Ag (Im-3m) / r2SCAN / atomic volume 17.5 Å³/atom; vs experiment: Ag (Fm-3m): volume 17.06 Å³/atom (diffraction)